Li2PtO3 (C2/m): theory against experiment

Band gap: calculated: rVV10 2.01 eV; GW (G₀W₀@r2SCAN) 3.92 eV; r2SCANh 3.40 eV; hybrid DFT (HSE06) 3.74 eV; DFT (LDA) 1.91 eV; r2SCAN+D3(BJ) 2.45 eV; DFT (PBE) 1.88 eV; HLE16 2.01 eV; DFT (PBEsol) 1.98 eV; LAK 2.50 eV; AM05 1.94 eV; DD-RSH-CAM 4.97 eV; TASK 2.65 eV; DFT (r2SCAN) 2.41 eV | measured: 2.3 eV (UV-visible reflectance)